DFT results

1. V4ZrHfCo4 (Cmmm, no. 65): GGA-PBEsol density of states within about 0.2 eV of the Fermi level 0.810 states/eV per atom
2. VTiSi2 (Pmmm, no. 47): r²SCAN density of states within about 0.2 eV of the Fermi level 0.639 states/eV per atom, mean Fermi velocity 3.973 10⁵ m/s
3. BaLiF3 (Pm-3m, no. 221): GGA-PBEsol (remark: without LO-TO splitting) highest zone-center phonon 381 cm⁻¹
4. CaCu5-type Ni5La (P6/mmm, no. 191): GGA-PBEsol volume 13.7 Å³ per atom; vs observed: volume = 14.46 Å³/atom (diffraction)
5. MgGeSSe (R3m): mBJ (remark: doubtful) electron effective mass 0.31 electron masses
6. Pt2S3Se (P3m1, no. 156): optB88-vdW volume 20.6 Å³ per atom
7. Au2Hf (I4/mmm, no. 139), at p = 8 GPa: r²SCAN density of states within about 0.2 eV of the Fermi level 0.447 states/eV per atom, mean Fermi velocity 3.245 10⁵ m/s
8. cubic CsPbBr3 (Pm-3m), -2.4% uniaxial strain along [110]: GGA-PBE density 4.469 g/cm³, mean distance to the nearest neighbour 3.227 Å, shortest distance from Br to its first shell of neighbours 2.994 Å, longest distance from Br to its first shell of neighbours 3.007 Å, mean transverse strain 0.903 %; vs observed: unstrained CsPbBr3 (orthorhombic, Pnma): density = 4.86 g/cm³
9. PdNiSi2 (P21, no. 4), biaxially strained by +4.5% in the (100) plane: AM05 theoretical band gap 0.00 eV
10. B3 ZnO: PBE0@PBE theoretical band gap 3.07 eV; vs observed: band gap = 3.27 eV (zinc blende)
11. W4Mo3 (Fmmm), +1% biaxial strain in the (001) plane: EAM (force field) energy relative to the unstrained cell 4.922 meV/atom, mean in-plane stress, positive in tension 4.881 GPa
12. LiSc2NaO4 (C2/m, no. 12): GGA-PBE volume 11.3 Å³ per atom